Computed values

| compound | symmetry | functional | remark | calculated widest gap in the density of states around EF [eV] | calculated energy of the lowest unoccupied state relative to the highest occupied state [eV] | lab value |
|---|---|---|---|---|---|---|
| Co3O4 | Fd-3m | DFT-PBE | doubtful: a missing or small moment may come from starting with too little spin, or none | 0.203 | 0.000 | - |
| AlGaO3 | R32, rhombohedral | DFT (LDA) | - | 4.039 | 4.039 | AlGaO3 (alloy, R-3c): band gap 6.45 eV (film, XPS energy-loss onset) |